{"compound": "ordered Zr₀.₅Ti₀.₅O₂", "space_group": "P4̄m2", "system": "at 2.5 GPa", "method": "DFT (PBEsol)", "lowest zone-center optical phonon frequency (negative if imaginary) [cm-1]": -142.0}
{"compound": "marcasite-type RuAs2", "space_group": "Pnnm", "system": "+0.5% uniaxial strain along [010]", "method": "GW (G0W0 from PBE)", "remark": "doubtful: the k-points may have missed a band edge, or a crossing of bands", "theoretical bandgap energy [eV]": 0.80, "measured": "unstrained RuAs2 (Pnnm): band gap 0.69 eV (powder, temperature-dependent resistivity)"}
{"compound": "α-V₂O₅", "system": "ε_biax = +0.5% in the (100) plane", "method": "DFT (PBE)", "average volume per atom [Å^3/atom]": 13.4, "measured": "unstrained V2O5 (Pmmn): volume 12.65 Å³/atom (diffraction)"}
{"compound": "ordered InP₀.₅Sb₀.₅", "space_group": "P4̄m2", "method": "DFT (PBE)", "lowest zone-center optical phonon frequency (negative if imaginary) [cm-1]": 48.05}
{"compound": "Bi2OSeCl2", "space_group": "P-4m2", "system": "on the lattice of Bi2OSCl2", "method": "PBE0@PBE", "theoretical minimum direct band gap [eV]": 3.041}
{"compound": "ordered In₁.₅Ga₀.₅S₃", "space_group": "R3", "system": "uniaxial ε_[112̄0] = +1.5%, ε_⊥ = 0", "method": "PET-OMAD-S+D3(BJ) (machine-learned potential)", "ΔE vs. the undeformed cell [meV/atom]": 1.930, "applied uniaxial stress (σ > 0 for tension) [GPa]": 1.989}
{"compound": "ordered Na₀.₅Li₀.₅SbF₆", "space_group": "R3̄m", "system": "ε_biax = +1.6% in the (101̄0) plane", "method": "DFT (PBE)", "average volume per atom [Å^3/atom]": 17.6}
{"compound": "wurtzite AlP", "space_group": "P6₃mc", "method": "HSE06@PBE", "theoretical minimum direct band gap [eV]": 3.149, "measured": "AlP (F-43m): smallest direct gap 3.62 eV (experimental value from Madelung's handbook)"}
{"compound": "CoNi₃Si₄", "space_group": "Pm", "system": "+1% strain applied along the [010] axis", "method": "r2SCAN+rVV10", "mean density of states in a window of roughly ±0.2 eV centred on E_F [states/eV per atom]": 0.272}
{"compound": "RuWC₂", "space_group": "P3m1", "method": "PET-MAD-S 1.6 (machine-learned potential)", "average volume per atom [Å^3/atom]": 12.3}
{"compound": "wurtzite CdTe", "space_group": "P63mc", "system": "-1% biaxial strain in the (11-20) plane", "method": "DFT (PBEsol)", "a [angstrom]": 4.563, "cell parameter along the c axis [angstrom]": 7.445, "density [g/cm3]": 5.877, "average nearest-neighbor distance [angstrom]": 2.799, "shortest Te–neighbor distance in the first coordination shell [angstrom]": 2.799, "largest Te–ligand distance in the first coordination shell [angstrom]": 2.806, "measured": "unstrained CdTe (wurtzite, P63mc): a = 4.57, c = 7.47 Å (298 K), density 5.9 g/cm³ (300 K)"}
{"compound": "YLuO₃", "space_group": "P3m1", "method": "DFT (r2SCAN)", "theoretical bandgap energy [eV]": 4.77}